Task: estimate the PET-OMAD-S (machine-learned potential) result for the silver tin thallium sulfide AgSnTlS3 (space group Cmcm, No. 63) (biaxial ε_∥ = +1.6%, (001) plane).
Answer: volume 23 Å³/atom

Task: estimate the DFT-PBEsol result for Ni2PdIn4 intermetallic (space group R-3m, No. 166).
Answer: volume 19 Å³/atom

Task: estimate the PET-OMat-S (machine-learned potential) result for MnIr4CuAl2 (space group P4/mmm).
Answer: volume 14 Å³/atom

Q: What does OFR2 give for Mo2TaSi2C5 (space group P3m1, No. 156)?
A: The volume is 12 Å³/atom.

Task: estimate the DFT-PBEsol result for SrCaMgPAs (space group Cmc21) (+3.6% biaxial strain in the (100) plane).
Answer: volume 27 Å³/atom

Q: What does PET-OMat-S (machine-learned potential) give for Ga2SSe2 (space group I41md) (at 2 GPa)?
A: The volume is 27 Å³/atom.

Q: What does OFR2 give for the lithium molybdenum fluoride Li2MoF6 (space group P312, No. 149) (biaxial ε_∥ = -1.5%, (0001) plane)?
A: The volume is 11 Å³/atom.
Measurements on unstrained Li2MoF6 (P42/mnm) find a volume of 11.21 Å³/atom (diffraction).

Q: What does DFT-r2SCAN give for the lead zirconium oxide Pb4Zr3O10 (space group I4/mmm, No. 139)?
A: The volume is 15 Å³/atom.

Q: What does PET-OMAD-S (machine-learned potential) give for the zirconium niobium carbide Zr5NbC5 (space group C2/m, No. 12)?
A: The volume is 13 Å³/atom.

Q: What does DFT-PBEsol give for Rh5Pt intermetallic (space group P-62m, No. 189)?
A: The volume is 14 Å³/atom.

Q: What does PET-OMat-S (machine-learned potential) give for V3Co intermetallic (space group Pm-3n, No. 223) (biaxial ε_∥ = -2%, (110) plane)?
A: The volume is 12 Å³/atom.

Task: estimate the PET-OMat-S (machine-learned potential) result for the iron gallium germanide Fe8GaGe2 (space group Immm, No. 71) (remark: doubtful: it relaxed to a cell whose proportions differ from the given one's by over 8%).
Answer: volume 13 Å³/atom

Q: What does PET-MAD-S 1.6 (machine-learned potential) give for the copper cadmium tin selenide Cu2CdSnSe4 (space group Pmm2, No. 25)?
A: The volume is 25 Å³/atom.
Measurements on Cu2CdSnSe4 (I-42m) find a volume of 24.26 Å³/atom (diffraction).

Task: estimate the DFT-r2SCAN result for the strontium iridium indium oxide Sr2IrInO6 (space group C2/m, No. 12) (biaxial ε_∥ = +1.5%, (001) plane).
Answer: volume 13 Å³/atom

Q: What does DFT-PBEsol give for ordered Nb3In0.25Al0.75 (space group Pmmm, No. 47) (+1.5% strain applied along the [010] axis)?
A: The volume is 17 Å³/atom.

Q: What does DFT-HSE06 give for CrTi2CN2 (space group Fmm2, No. 42) (P = 4 GPa)?
A: The volume is 9 Å³/atom.